Computed values

We ran vdW-DF on rhombohedral zinc silicon nitride [R3m] ((0001) in-plane biaxial strain of -1.5%) and found that its reciprocal of the direction-averaged inverse hole effective mass is 0.627 m₀, its strain energy per atom is 6.237 meV/atom and its half-trace of the in-plane stress tensor (compression negative) is -5.802 GPa.

We ran DFT-LDA on rhombohedral HgSrO2 [R-3m] (in the unit cell of BaHgO2) and found that its theoretical smallest direct gap is 2.601 eV.

We ran GGA-PBEsol on hexagonal Al2CuNi [P-6m2] and found that its average DOS within approximately ±0.2 eV of the Fermi level is 0.382 states/eV per atom, its Voigt–Reuss–Hill shear modulus is 68.96 GPa, its Hill Young's modulus EH is 177.1 GPa, its elastic modulus C11 is 199.7 GPa, its elastic modulus C12 is 91.60 GPa and its elastic modulus C13 is 94.28 GPa.

We ran GGA-PBEsol on cubic AlTaWTi [F-43m] and found that its formation energy is -0.1 eV atom⁻¹.

When tetragonal SnPb2S2Se [I4/mmm] (+1.5% (001) biaxial strain, out-of-plane dimension fixed) is calculated with SCAN (remark: doubtful: the gap is so narrow that the bands may be crossed or inverted), the theoretical smallest direct gap is 0.068 eV.

In the lab, CoSi (P213) at ambient pressure shows a highest zone-centre phonon of 420 cm⁻¹ (single crystal, infrared reflectivity). When B20 cobalt monosilicide (at 3 gigapascals) is calculated with GGA-PBEsol (remark: without LO-TO splitting), the highest phonon wavenumber at q = 0 (without LO–TO splitting) is 450 cm^-1.

When tetragonal Zn2SSe [P-4m2] (+4.5% (001) biaxial strain, out-of-plane dimension fixed) is calculated with GGA-PBEsol (remark: doubtful), the direction-averaged optical dielectric constant is 6.992 and the long-wavelength index of refraction (isotropic average) is 2.644.

We ran GGA-PBE on cubic V3Nb [Fm-3m] (remark: doubtful: it includes the strain energy of another functional's geometry) and found that its ΔE_mix vs. Im-3m V and Im-3m Nb is 52.04 meV/atom.

We ran r²SCAN on LiAg [P-6m2] (on the lattice of LiPt) and found that its average DOS within approximately ±0.2 eV of the Fermi level is 0.291 states/eV per atom, its ⟨vF⟩ is 10.51 10⁵ m/s, its direction-averaged Drude plasma frequency is 8.189 eV, its free-carrier plasma energy in the ab plane is 8.507 eV, its Drude plasma frequency for light polarized along c is 7.511 eV and its directionally averaged resistivity–mean free path product is 8.361 10⁻¹⁶ Ω m².

In experiments on unstrained CaS (Fm-3m), the volume is 23.03 Å³/atom (diffraction). We ran GGA-PBEsol on B1 calcium sulfide (+2.4% [001] uniaxial strain) and found that its atomic volume is 23 Å^3/atom.

We ran PW91 on cesium silver antimony chloride double perovskite and found that its theoretical smallest direct gap is 2.345 eV.

We ran GGA-PBEsol on rhombohedral AgNCO [R3m] (in the unit cell of NaNCO) and found that its reciprocal of the direction-averaged inverse hole effective mass is 1.147 m₀.

We ran GGA-PBEsol on wurtzite beryllium oxide (at 10 gigapascals) and found that its relative volume variation is -4.128 %.

We ran GGA-PBEsol on Zn4Te3O [P-43m] and found that its polycrystalline transverse sound velocity is 1.744 km/s and its elastic-constant Debye temperature TD is 205.6 K.

In experiments on YPtSb (F-43m) at ambient pressure, the band gap is 0.16 eV (high-temperature resistivity). When YPtSb [F-43m] (at 1.5 GPa) is calculated with rSCAN, the theoretical smallest direct gap is 0.559 eV.

We ran GGA-PBEsol on alpha-germanium telluride [R3m] (+2% (0001) biaxial strain, out-of-plane dimension fixed) and found that its strain energy per atom is 7.843 meV/atom and its half-trace of the in-plane stress tensor (compression negative) is 2.270 GPa.

When AuIn2 [Fm-3m] (+1% biaxial strain in the (111) plane) is calculated with RPBE, the lowest Γ-point phonon frequency excluding acoustic modes (imaginary reported as negative) is 95.52 cm^-1.

When cubic SnAl2 [Fm-3m] is calculated with GGA-PBEsol (remark: doubtful), the average DOS within approximately ±0.2 eV of the Fermi level is 0.269 states/eV per atom.

We ran GGA-PBEsol on rhombohedral NaNSe3 [R-3c] and found that its formation energy is 0.2 eV atom⁻¹.

Experiment gives PbF2 (cubic, Fm-3m) at ambient pressure a Debye temperature of 225 K (single crystal). Experiment gives PbF2 (fluorite, Fm-3m) at ambient pressure a longitudinal speed of sound of 3.407 km/s (single crystal, 298 K, Hill average of single-crystal constants, resonance) and a transverse speed of sound of 1.717 km/s (single crystal, 300 K, Hill average of single-crystal constants, ultrasonic pulse). We ran PET-OMAD-S (machine-learned potential) on beta-lead fluoride (at 20 gigapascals) and found that its aggregate compressional wave velocity VP is 4.475 km/s, its polycrystalline transverse sound velocity is 1.356 km/s and its elastic-constant Debye temperature TD is 189.4 K.

In the lab, RuZr (Pm-3m) at ambient pressure shows a volume of 17.16 Å³/atom (diffraction). When CsCl-type RuZr (at 8 gigapascals) is calculated with r²SCAN, the atomic volume is 17 Å^3/atom.

When B2 RuTi is calculated with PBE+SOC (remark: doubtful), the ⟨vF⟩ is 6.291 10⁵ m/s.

In experiments on In0.5Ga0.5N (alloy, wurtzite, P63mc), the band gap is 1.75 eV (film, 295 K, optical absorption). When GaInN2 [R-3m] (on the lattice of ScInN2) is calculated with GGA-PBE (remark: doubtful: the gap is so narrow that the bands may be crossed or inverted), the theoretical band gap is 0.1 eV.

When CsCl-type GaIr [Pm-3m] is calculated with GGA-PBEsol (remark: without LO-TO splitting), the highest phonon wavenumber at q = 0 (without LO–TO splitting) is 179 cm^-1.

When trigonal Al3Pt2 [P-3m1] (+3% (0001) biaxial strain, out-of-plane dimension fixed) is calculated with GGA-PBEsol, the strain energy per atom is 31.05 meV/atom and the half-trace of the in-plane stress tensor (compression negative) is 9.733 GPa.

We ran r²SCAN on TaNbMo2 [Fm-3m] and found that its atomic volume is 17 Å^3/atom.

When BeTe [F-43m] (+1.6% biaxial strain in the (001) plane) is calculated with PET-MAD-S 1.6 (machine-learned potential), the strain energy per atom is 3.585 meV/atom and the half-trace of the in-plane stress tensor (compression negative) is 1.507 GPa.

When L12 TiPd3 [Pm-3m] (+0.8% uniaxial strain along [001]) is calculated with r²SCAN (remark: doubtful), the average DOS within approximately ±0.2 eV of the Fermi level is 0.327 states/eV per atom.

We ran WC on tetragonal PbSn2La [P4/mmm] and found that its atomic volume is 28 Å^3/atom.

We ran GGA-PBEsol on TaMoC2 [P-6m2] and found that its elastic modulus C13 is 161.3 GPa, its elastic modulus C33 is 837.6 GPa, its elastic modulus C44 is 173.6 GPa, its direction-averaged Drude plasma frequency is 4.571 eV, its free-carrier plasma energy in the ab plane is 5.169 eV and its Drude plasma frequency for light polarized along c is 3.040 eV.

We ran r2SCAN+D3(BJ)-ATM on orthorhombic CuIrNb2 [Pmm2] and found that its atomic volume is 15 Å^3/atom.

We ran DFT-LDA on rock-salt SnAs [Fm-3m] (+1% uniaxial strain along [001]) and found that its theoretical band gap is 0.0 eV.